Simulation summary

Formula, Space group, System, Theory, Remark, Maximum zone-center phonon frequency (no LO-TO splitting) [cm-1], experiment
MgCa3O4, P-43m, -, r²SCAN, without LO-TO splitting, 477, -
RbBaSrO6I, R3, on the lattice of CsBaSrO6I, GGA-PBEsol, without LO-TO splitting, 664, -
In4GaN2Sb3, R3m, -, r²SCAN, without LO-TO splitting, 515, -
InGaBAlAs4, Pm, -, PET-OMAD-S (machine-learned potential), without LO-TO splitting, 546, -
HfCuSn, P4/nmm, -, HSE, without LO-TO splitting, 207, -
Sc6AlGaSi4, C2/m, -1.6% biaxial strain in the (001) plane, GGA-PBEsol, without LO-TO splitting, 413, -
cobalt disilicide, I4/mcm, -, HSE, without LO-TO splitting, 444, -
ZrCo3B, Pm-3m, on the lattice of ZrRh3B, HSE12s, doubtful; without LO-TO splitting, 597, -
Ti5Ir3, P4/mmm, -, GGA-PBEsol, without LO-TO splitting, 338, -
Ir5Ni, P4/mmm, +2% biaxial strain in the (110) plane, SevenNet-0 (machine-learned potential), without LO-TO splitting, 160, -
Sn3Mg3Se5Te, P3m1, -, GGA-PBEsol, without LO-TO splitting, 284, -
CaLiScIn, F-43m, -, PET-OMAD-S (machine-learned potential), without LO-TO splitting, 266, -
CsSrBiBr6, P312, +0.8% biaxial strain in the (11-20) plane, GGA-PBEsol, without LO-TO splitting, 160, -
Pb2TeI2, R-3m, -, optB88-vdW, without LO-TO splitting, 111, -
CaAuMgSi2, I-4m2, -, GGA-PBEsol, without LO-TO splitting, 457, -
Sn4Ge7Si, P3m1, -2% biaxial strain in the (0001) plane, r²SCAN, without LO-TO splitting, 369, -
BaAg2Si2, I4/mmm, -, GGA-PBEsol, without LO-TO splitting, 348, -
AgSb3O6, P2/m, -, r²SCAN, without LO-TO splitting, 670, -
Ca2SF2, P-3m1, -, vdW-DF2, without LO-TO splitting, 318, -
TiTaMoAl, F-43m, -, DFT-LDA, without LO-TO splitting, 332, -
NbCo2, Immm, -, GGA-PBEsol, without LO-TO splitting, 237, -
InGeTe2, R-3m, -, vdW-DF2, without LO-TO splitting, 118, -
sulphur, Cmme, at 2 GPa, HSE06+D3, without LO-TO splitting, 781, "S (Fddd) at ambient pressure: highest zone-centre phonon = 477 cm⁻¹ (the highest of the modes with A_g symmetry, below 20 K, by vibrational spectroscopy)"
Ga4BSb5, I-4, -, GGA-PBEsol, without LO-TO splitting, 515, -
CsCo2P2, I4/mmm, -0.8% uniaxial strain along [001], GGA-PBEsol, without LO-TO splitting, 400, -
Zn3GaAlO6, R3m, -, GGA-PBEsol, without LO-TO splitting, 700, -
2H-chromium disulfide, -, +1.8% shear strain between [11-20] and [0001], rVV10, without LO-TO splitting, 487, -
gamma'-MoC, P63/mmc, -, PET-OMat-S (machine-learned potential), without LO-TO splitting, 708, -
V3Al, Pm-3n, -, MACE-MPA-0 (machine-learned potential), without LO-TO splitting, 292, -
Cu2InAlS4, I-42m, "-4.5% uniaxial strain along [001], other dimensions held", HSE, without LO-TO splitting, 475, -
SnPb3S3Se, R3m, -, r²SCAN, without LO-TO splitting, 231, -
HfGeSi2O8, Immm, -, PET-OMat-S (machine-learned potential), without LO-TO splitting, 891, -